{"compound": "zinc-blende beryllium selenide", "space_group": "F-43m, No. 216", "method": "r2SCAN", "bulk modulus [GPa]": 80, "observed": "bulk modulus = 92.2 GPa (zinc blende (B3), powder, 300 K)"}
{"compound": "tetragonal Al2BiP", "space_group": "I-42d, No. 122", "method": "r2SCAN+rVV10", "bulk modulus [GPa]": 66}
{"compound": "tetragonal HfCu2Si2", "space_group": "I4/mmm, No. 139", "method": "r2SCAN", "bulk modulus [GPa]": 160}
{"compound": "orthorhombic TlAgTe", "space_group": "Pnma, No. 62", "method": "r2SCAN+rVV10", "bulk modulus [GPa]": 44}